Simulation summary

crystal & space group & system & theory & remark & ω_max(Γ) [cm⁻¹] & experimental value \\
\hline
MgCdZn2S4 & P3m1 & +1% biaxial strain in the (0001) plane & PBEsol & without LO-TO splitting & 374 & - \\
ordered W0.5Mo0.5SSe & P-6m2 & - & PET-OMAD-S+D3(BJ) (machine-learned potential) & without LO-TO splitting & 424 & - \\
Y2O2Te & I4/mmm & - & PBEsol & without LO-TO splitting & 518 & - \\
hcp Co & P63/mmc & at 20 GPa & MEAM (force field) & without LO-TO splitting & 322 & - \\
SnZnSeTe & P3m1 & - & PET-MAD-S 1.6 (machine-learned potential) & without LO-TO splitting & 198 & - \\
BaSrRuO4 & I4mm & - & SevenNet-0 (machine-learned potential) & without LO-TO splitting & 490 & - \\
PbGe2SiO8 & C2 & - & MACE-MPA-0 (machine-learned potential) & without LO-TO splitting & 983 & - \\
Cs2AgBiF6 & Fm-3m & - & MACE-MPA-0 (machine-learned potential) & without LO-TO splitting & 422 & - \\
Ti2N2ClBr & Pmm2 & - & PBE+D3(BJ) & without LO-TO splitting & 646 & - \\
Li2PbSn & P4/mmm & -3% uniaxial strain along [110] & MACE-MPA-0 (machine-learned potential) & without LO-TO splitting & 271 & - \\
BiSbTe3 & - & two-dimensional (2D) nanosheet, biaxially strained in plane by -1% & PBEsol & without LO-TO splitting & 175 & - \\
YLuSi2O7 & C2 & - & MACE-MPA-0+D3(BJ) (machine-learned potential) & without LO-TO splitting & 1051 & - \\
Ca3BeF8 & Cmmm & - & PET-MAD-S 1.6 (machine-learned potential) & without LO-TO splitting & 456 & - \\
Pb2SeS & P-4m2 & - & PBEsol & without LO-TO splitting & 197 & - \\
rutile TiO2 & - & sheared by +1.8% between the [110] and [001] axes & GFN1-xTB (tight binding) & without LO-TO splitting & 669 & unstrained TiO2 (rutile, P42/mnm): highest zone-centre phonon 826 cm⁻¹ (Raman) \\
Cs2AuInBr6 & I4/mmm & - & optB88-vdW & without LO-TO splitting & 189 & - \\
SbAlPAs & P3m1 & - & MACE-MPA-0 (machine-learned potential) & doubtful: it relaxed to a cell whose proportions differ from the given one's by over 8%; without LO-TO splitting & 454 & - \\
ordered InP0.5As0.5 & P-4m2 & sheared by +6.75% between the [001] and [100] axes & r2SCAN & without LO-TO splitting & 306 & - \\
KNaSb2O6 & R3 & - & SevenNet-0 (machine-learned potential) & without LO-TO splitting & 620 & - \\
w-BN & P63mc & - & r2SCAN & without LO-TO splitting & 1142 & BN (hexagonal, P63/mmc): highest zone-centre phonon 1370 cm⁻¹ (Lorentz oscillator parameters from literature infrared data) \\
ordered HgSe0.4Te0.6 & Cm & - & MACE-MPA-0+D3(BJ) (machine-learned potential) & without LO-TO splitting & 154 & - \\
SnSi3Ge4 & P-4m2 & -1.6% uniaxial strain along [001] & r2SCAN & without LO-TO splitting & 399 & - \\
ordered AlTe0.5Se0.5 & - & two-dimensional (2D) nanosheet & PBEsol & without LO-TO splitting & 441 & - \\
ordered LiCl0.8Br0.2 & I4/mmm & under 16 GPa pressure & PBE+D3(BJ) & without LO-TO splitting & 502 & LiCl0.8Br0.2 (alloy, Fm-3m): highest zone-centre phonon 189 cm⁻¹ (film, 295 K, far-infrared transmission minimum) \\
CdCl2 & R-3m & - & MACE-MPA-0+D3(BJ) (machine-learned potential) & without LO-TO splitting & 229 & - \\
HfZrTiSe6 & P3m1 & - & MACE-MPA-0 (machine-learned potential) & without LO-TO splitting & 222 & - \\
FeNi & P4/mmm & on the lattice of FePd & PBEsol & without LO-TO splitting & 186 & - \\
ordered Sn0.5Ge0.5Se & - & two-dimensional (2D) nanosheet & PBEsol & without LO-TO splitting & 224 & - \\
TiSnSe4 & P3m1 & +0.75% [0001] uniaxial strain & PET-MAD-S 1.6+D3(BJ) (machine-learned potential) & without LO-TO splitting & 298 & - \\
As2Se3 & C2/m & (100) in-plane biaxial strain of -2% & PET-OMat-S+D3(BJ) (machine-learned potential) & without LO-TO splitting & 250 & - \\
Li2TaNbO6 & P4/mmm & - & PBEsol & without LO-TO splitting & 910 & - \\
Ta2Co3Ag & R-3m & - & MACE-MPA-0 (machine-learned potential) & without LO-TO splitting & 344 & - \\